Simulation summary

BiNiLu [#119], Te_Bi, under -1% of biaxial strain in the (001) plane, 1 in 8; PBEsol; substitutional energy: -0.32 eV
Pt5TlSi [P4/mmm], In substituting for Tl, under +2.25% of biaxial strain in the (001) plane (on the ordered crystal's own axes), 1 in 4; PBEsol (remark: doubtful); electronic density of states near the Fermi level (within about 0.4 eV): 0.458 states/eV per atom
NbTa2PC2 [#6]; r2SCAN; cell volume per atom: 13.9 Å³ per atom
CuAu6(11-20) surface [#166], 7.3 Å film; PBE (remark: doubtful); electronic density of states near the Fermi level (within about 0.2 eV): 0.326 states/eV per atom
tetragonal GaAgS2; PBEsol; cell volume per atom: 20.9 Å³ per atom; vs expt.: volume = 21.15 Å³/atom (diffraction)
Ti3PdSi4 [Pm]; optB88-vdW; electronic density of states near the Fermi level (within about 0.4 eV): 0.599 states/eV per atom
ordered Sc0.5In0.5N [#166], under +1.6% of biaxial strain in the (0001) plane ({111} on the underlying cubic axes); PBEsol; calculated max. energy gap near EF: 1.907 eV; calculated E_LUMO − E_HOMO: 1.907 eV
CsCl-type RuSi [Pm-3m], (110) surface, 6.2 Å film; PBE; electronic density of states near the Fermi level (within about 0.2 eV): 0.537 states/eV per atom
δ′-NbN [P63/mmc], (10-10) surface, 5.2 Å film; optB88-vdW; work function φ: 3.68 eV; vs expt.: NbN (phase not stated): work function = 3.92 eV
InBiO3 [#155], O_i[0], 30-atom cell; HSEsol; calculated max. energy gap near EF: 1.554 eV; calculated E_LUMO − E_HOMO: 0.203 eV
MgGeO3 [C2/m]; PBEsol; mean Ge NN distance: 1.738 Å
WMo3Te8 [Imm2], neutral Te vacancy (site 4 of 4), 24-atom cell; HSE06@PBE; calculated max. energy gap near EF: 0.712 eV; calculated E_LUMO − E_HOMO: 0.712 eV
Cu2SrN2(110) surface [#10], 7.5 Å film; r2SCAN; work function φ: 3.40 eV
ZrSnGe2Si2N8 [#6], Al_Ge (site 1 of 2), 1 in 6; PBE; unit-cell edge length a: 8.301 Å; lattice parameter b: 3.145 Å; unit-cell parameter c: 8.316 Å; average bond length at the dopant site (4 nearest neighbors): 1.897 Å; volume change per atom: 0.059 %
4H-Ge [P63/mmc], (0001) surface, 6.6 Å film, hydrogen-capped; PBEsol; slab thickness between the outermost non-H nuclei: 3.993 Å; minimum pair distance r_min (H atoms omitted): 2.435 Å
černýite (SnCdCu2S4), P_S, 1 in 16; r2SCAN; substitutional energy: 1.28 eV
CdZn2S3 [P3m1], Al substituting for Cd, 1 in 4; PBEsol+D3 (remark: doubtful: it includes the strain energy of another functional's geometry); substitutional energy: 0.09 eV
Si4C3Ge [#215], v_C[0], 64-atom cell; PBE; mean outward relaxation of the nearest neighbours around the defect: 0.044 Å; maximum atomic displacement in the host lattice: 0.340 Å
Ga2ZnS4, (101)-oriented film, about 9 Å thick (on the ordered crystal's own axes), with O for the outermost S; LDA; electron affinity (EA): 4.54 eV
NbTaLi2O6(11-20) surface [#148], 5.2 Å film; PBE0@PBE; ionization potential (IP): 8.49 eV
CdPbI4 [#10], 2D sheet, 1 layer; HSE06; ionization potential (IP): 6.66 eV
NiPd(11-20) surface [#166], 4.0 Å film; PBE; surface energy: 1.72 J m⁻²
NbSiAs(100) surface [#129], 5.2 Å film; r2SCAN; electronic density of states near the Fermi level (within about 0.2 eV): 0.691 states/eV per atom
AlGa4Sb3As2 [#44]; PBE; ΔH_mix relative to Ga4AlSb5 (Imm2) and Ga4AlAs5 (Imm2): 16.59 meV/atom